First-principles data

We ran MS2 on HfSnO4 in I41/a and found that its V/N is 11.1 Å³ per atom.
In experiments on In (I4/mmm), the volume is 26.14 Å³/atom (diffraction). We ran SCAN on In in Pm-3m and found that its V/N is 27.3 Å³ per atom.